Q: What does MACE-MPA-0 (machine-learned potential) give for MnB4 [Pnnm] ([001] axis strained uniaxially by -1.5%)?
A: The volume is 7 Å3/atom.
In the lab, unstrained MnB4 (C2/m) shows a volume of 7.33 Å³/atom (diffraction).

Task: estimate the DFT-PBEsol result for CrMoCN [P3m1] (under biaxial strain of -1% in the (0001) plane).
Answer: volume 9 Å3/atom

Task: estimate the DFT-HSE06 result for stannite Cu2HgSiTe4 ([100] axis strained uniaxially by +1%).
Answer: volume 28 Å3/atom

Task: estimate the DFT (LDA) result for ScSeCl [Pmmn].
Answer: volume 23 Å3/atom